BaTaIrO6 in P312; SCAN+rVV10; volume 15 Å³ per atom
tetragonal IrNi6Au in P4/mmm; r²SCAN; density 12.84 g/cm³; mean distance to the nearest neighbour 2.534 Å; lattice constant a 3.629 Å; lattice constant c 7.280 Å; mean distance from the Au site to its 12 nearest neighbours 2.601 Å
triclinic Pd4In3Sn3 in P-1; PET-OMat-S (machine-learned potential); energy of formation -0.4 eV per atom
cubic perovskite NaTaO3; r²SCAN; volume 12 Å³ per atom [experimental value: volume 12.15 Å³/atom (diffraction)]
monoclinic SiH4 in C2/c; r2SCAN+rVV10; hole mass (harmonic mean over directions) 1.578 m_e; median energy of the optical transitions 9.104 eV
ZnIn4Sb4S in R3m; r²SCAN; energy of formation -0.3 eV per atom
rhombohedral Al6Se3S2 in R-3m; r²SCAN; energy of formation -0.5 eV per atom
Mg4MnCd3S4Te4 in Cm, +4.5% uniaxial strain along [010]; PBEsol+SOC; net moment 0.3 μB per atom
tetragonal MgBeGe2P4 in I-4; PET-OMat-S (machine-learned potential); lowest optical phonon at the zone centre (negative if imaginary) 115.8 cm⁻¹
Li3BiSe4 in I-42m; GGA-PBEsol; hole mass (harmonic mean over directions) 0.474 m_e
monoclinic Li2Sn2Se3 in C2/m; GGA-PBEsol; volume 23 Å³ per atom
Zr2TaSb in P4/mmm; WC; computed band gap 0.0 eV
orthorhombic TiCo2CuAlGa in Pmm2, Pmm2 site ordering, fraction of unlike pairs = 50%; r²SCAN; density of states within about 0.4 eV of the Fermi level 0.553 states/eV per atom
tetragonal Cu3Ni in P4/mmm; AM05 (remark: doubtful: it includes the strain energy of another functional's geometry); energy of formation 0.0 eV per atom
monoclinic Sr2MgAl3 in Cm; vdW-DF3-opt1; density of states within about 0.2 eV of the Fermi level 0.495 states/eV per atom
monoclinic ordered Sn2Ge0.5Si0.5C in Pm, +3% uniaxial deformation along [100]; SevenNet-l3i5 (machine-learned potential); volume 24 Å³ per atom
Cu2NbVO6 in R3, -3% uniaxial strain along [0001]; HSE06 (remark: doubtful); mean electron mass 2.84 electron masses
tetragonal Zr2FeIr2CoAl2 in P-4m2, +1% uniaxial deformation along [001]; GGA-PBEsol; volume 15 Å³ per atom
trigonal MoSn3Se8 in P3m1; MS1 (remark: doubtful: it includes the strain energy of another functional's geometry); energy of formation -0.3 eV per atom
orthorhombic Al6PSb5 in Pmmm, under 6 GPa; LAK; density of states within about 0.4 eV of the Fermi level 0.402 states/eV per atom
trigonal ordered WVS0.5Te3.5 in P3m1, +1% isotropic strain within the (0001) plane; PBEsol+DMFT; largest lasting moment of a d shell in the paramagnet 0.798 μB; largest instantaneous moment of a d shell 2.025 μB; mass enhancement of the quasiparticles 1.783
InGaS3 in P61, -4.5% uniaxial strain along [0001], other dimensions held; WC; mean electron mass 0.22 electron masses
trigonal WInO4 in P-3m1, -2% isotropic strain within the (10-10) plane; r²SCAN; volume 18 Å³ per atom
Zr2Mo3WO16 in P1, -0.5% biaxial strain in the (001) plane; PET-OMAD-S (machine-learned potential); energy relative to the unstrained cell 0.368 meV/atom; mean in-plane stress, positive in tension -0.942 GPa
tetragonal CrAlF6 in P4/mmm, P4/mmm site ordering, fraction of unlike pairs = 33%; r2SCAN+rVV10; largest spin moment on one atom 2.494 μB; energy relative to the Fm-3m order 22.52 meV/atom
monoclinic HfTaV2C4 in C2/m; r²SCAN; energy of formation -0.7 eV per atom
Ta2Te3 in C2/m, -0.5% uniaxial strain along [010]; r2SCAN+D3(BJ); longest distance from Te to its first shell of neighbours 2.888 Å; mean transverse strain 0.114 %
monoclinic H3PO4 in Cm, under 4 GPa; HSE06+D3; computed smallest direct gap 8.576 eV
hexagonal MnCoGe in P63/mmc, under uniaxial strain of -2.25% in the [11-20] direction, other dimensions fixed; HSE06 (remark: doubtful); energy relative to the unstrained cell 5.515 meV/atom; uniaxial stress, positive in tension -6.309 GPa
tetragonal Fe3GeO4 in I-42m; LDA (remark: not the ground state); net moment 1.5 μB per atom
rhombohedral Fe3Cu4 in R3; MACE-MPA-0 (machine-learned potential); elastic constant C44 39.88 GPa; Poisson's ratio (Hill average) 0.343; longitudinal speed of sound in a polycrystal 4.868 km/s; transverse speed of sound in a polycrystal 2.381 km/s; elastic Debye temperature 348.0 K
trigonal RbCdSbCl6 in P312; BLYP (remark: doubtful: it includes the strain energy of another functional's geometry); energy of formation -1.4 eV per atom